Simulation summary

cesium hexafluorohafnate (Cs2HfF6) (space group P-3m1)
functional: r2SCAN0
ε(0): 7.3

Au2BaSe4Si (space group I222)
functional: r2SCAN+rVV10
ε(0): 12.6

SbScTe3 (space group R3m)
functional: r2SCAN+rVV10
ε(0): 44.6

TlGaTe2 (space group I4/mcm)
functional: r²SCAN
ε(0): 40.1

magnesium orthotellurate (Mg3TeO6) (space group R-3)
functional: r2SCAN+rVV10
ε(0): 8.4

mullite-type Al5BO9
functional: r²SCAN
ε(0): 6.5

Na2HgSnS4 (space group I-4)
functional: HSEsol
ε(0): 8.8

La3N11Si6 (space group P4bm)
functional: r²SCAN
ε(0): 14.1

magnesium zirconate (MgZrO3) (space group R-3)
functional: r2SCANh
ε(0): 14.8

CdCu2SSe3Si (space group Cm)
functional: r²SCAN
ε(0): 10.7

zinc silicate-II
functional: r²SCAN
ε(0): 8.9
experiment: Zn2SiO4 (R-3): static permittivity = 6.6 (polycrystal, millimetre-wave dielectric measurement)

aluminum arsenite (AlAsO3) (space group Pnma)
functional: PBE0
ε(0): 20.9

scheelite-type calcium molybdate
functional: PBE0
ε(0): 11.1
experiment: static permittivity = 9.5 (scheelite, ceramic, microwave, 2% Mo excess, sintered at 1000 C)

MgO10P2Ti2 (space group P2_1/c)
functional: r2SCAN0
ε(0): 9.9

byströmite (magnesium antimonate)
functional: r2SCANh
ε(0): 9.6

barium dititanate (BaTi2O5) (space group C2)
functional: HSE06
ε(0): 35.3
experiment: static permittivity = 42 (ceramic, at 10 GHz)

Mg2MnO6Sn (space group R3)
functional: r2SCAN, with HSE06's ε∞
ε(0): 11.6

NiCoV4O12 (space group C2)
functional: r2SCAN+U, with HSE06's ε∞
ε(0): 8.7

Ba2BiO6Sc (space group Fm-3m)
functional: r2SCANh
ε(0): 24.9

O4TaTl3 (space group Imm2)
functional: r²SCAN
ε(0): 14.6

Al4B6O15 (space group R3)
functional: r²SCAN
ε(0): 5.5

Cl2Cu2O4Sr3 (space group I4/mmm)
functional: r2SCAN, with HSE06's ε∞
ε(0): 10.1

Ho3IO4 (space group Cmcm)
functional: r²SCAN
ε(0): 11.8

Ba2O6PbTe (space group C2/m)
functional: HSE06
ε(0): 27.4